CaMn2P2 in I4/mmm, +1% biaxial strain in the (001) plane, other dimensions held / TM / magnetization M 0.46 μ_B/atom
Al2SeS in Cm / HSE06+D3 / calculated smallest valence-to-conduction band gap at the same k-point 3.208 eV / Hill-averaged shear modulus GH 11.69 GPa / VRH Young's modulus 29.06 GPa / VRH Poisson's ratio 0.243
intermetallic FePd6Co in P4/mmm / PBEsol / magnetization M 0.90 μ_B/atom
SSb4Se3Te2 in R3m / r2SCAN+D3(BJ) / direction-averaged hole mass mh (harmonic mean) 0.507 m₀
ScBi3V2O9 (scandium bismuth vanadium oxide) in C2/m / r2SCAN (remark: doubtful: it includes the strain energy of another functional's geometry) / E_f -2.01 eV/atom
TaSe2 in R-3m, +2.4% uniaxial strain along [1-100] / HSEsol / calculated energy gap 0.00 eV; vs expt.: unstrained TaSe2 (P63/mmc): band gap 0 eV (a metal, no gap)
Tl2WBr6 (thallium tungsten bromide) in Fm-3m, biaxial ε∥ = -2%, (111) plane / LDA / mean density of states in a window of roughly ±0.2 eV centred on EF 1.028 states/eV per atom
AsLuSb in P4/nmm / LDA / calculated energy gap 0.00 eV
Fe5CoGa2 in Pbam, -1.5% uniaxial strain along [100], other dimensions held / PBEsol / magnetization M 1.62 μ_B/atom
Sc2GeO5 in C2/c, +2% uniaxial strain along [010] / PBEsol / total (electronic + ionic) dielectric constant 12.2
HfI2O in R3m, at p = 1.5 GPa / r2SCAN+rVV10 / median optical excitation energy 5.329 eV
LiH4PCO3 in P21/c, uniaxial [010] strain of +1.2% / HSE06+D3(BJ) / calculated energy gap 7.62 eV